{"compound": "Ce2HfO6", "space_group": "P-3m1, trigonal", "system": "-1% uniaxial strain along [0001]", "method": "r²SCAN", "average strain perpendicular to the loading direction [%]": 0.358}
{"compound": "Cu3Hf8Ni", "space_group": "P4/mmm, tetragonal", "method": "PET-OMat-S (machine-learned potential)", "Hill shear modulus [GPa]": 50.75, "E_VRH [GPa]": 133.5, "C11 [GPa]": 189.9, "C12 [GPa]": 71.59, "C13 [GPa]": 98.48, "C33 [GPa]": 164.8}
{"compound": "Sc4SnAsTe2", "space_group": "P2/m", "method": "r2SCAN+D3(BJ)-ATM+SOC", "remark": "doubtful: it includes the strain energy of another functional's geometry", "formation energy [eV per atom]": -1.29}
{"compound": "Ag2Cs3I", "space_group": "P4/mmm, tetragonal", "system": "+1.5% uniaxial strain along [100]", "method": "TASK", "calculated minimum direct energy gap [eV]": 2.294}
{"compound": "Ta2Co3Ag2", "space_group": "R3m", "method": "PBEsol", "calculated band-gap energy [eV]": 0.00}
{"compound": "Al5Co6Si", "space_group": "Cmmm, orthorhombic", "method": "SevenNet-l3i5 (machine-learned potential)", "remark": "without LO-TO splitting", "ω_max(Γ) [cm^-1]": 365}
{"compound": "S2Sn", "space_group": "R-3m, rhombohedral", "method": "vdW-DF", "remark": "doubtful", "harmonic mean of the directional hole effective masses [m0]": 0.587}
{"compound": "cubic O2Zr", "space_group": "Fm-3m, cubic", "lab value": "O2Zr (monoclinic, P21/c): smallest direct gap = 5.3 eV (electron energy loss spectroscopy)", "method": "HSE12", "calculated minimum direct energy gap [eV]": 5.940}
{"compound": "C16H12N8O2", "space_group": "P-1", "method": "rVV10", "calculated band-gap energy [eV]": 1.92}
{"compound": "KCs3I4", "space_group": "Cmmm", "method": "HSE06", "volume [Å3/atom]": 56.3}
{"compound": "In5Ni2Zr", "space_group": "I4/mmm, tetragonal", "method": "AM05", "calculated band-gap energy [eV]": 0.00}
{"compound": "Ru4Rh2NiAl7", "space_group": "C2/m", "method": "PBEsol", "near-Fermi-level density of states (DOS, window half-width ≈ 0.4 eV) [states/eV per atom]": 0.335, "Hill shear modulus [GPa]": 123.8, "E_VRH [GPa]": 310.9, "ν_H": 0.255, "speed of sound (longitudinal, polycrystalline) [km/s]": 6.921, "isotropic aggregate V_S [km/s]": 3.967}
{"compound": "ScSe", "space_group": "P63/mmc, hexagonal", "method": "PBEsol", "ρ_calc [g/cm3]": 5.185, "nearest-neighbor distance averaged over all atoms [Å]": 2.711, "unit-cell edge length a [Å]": 3.726, "length of lattice vector c [Å]": 6.602, "mean distance between the selenium site and the 6 closest atoms [Å]": 2.711}
{"compound": "SSe7TiV3", "space_group": "Pm, monoclinic", "system": "on the lattice of TiMo3SSe7", "method": "HSE06+D3(BJ)", "largest atomic spin magnetic moment [μ_B]": 1.288}
{"compound": "Cd3GeS3Te", "space_group": "Amm2, orthorhombic", "system": "-4.5% biaxial strain in the (001) plane", "method": "PBEsol", "volume [Å3/atom]": 24.8}
{"compound": "Mn2GeSe4", "space_group": "I-42m", "method": "r²SCAN", "remark": "doubtful: it relaxed to a cell whose proportions differ from the given one's by over 8%", "total magnetic moment per atom [μ_B/atom]": 0.00}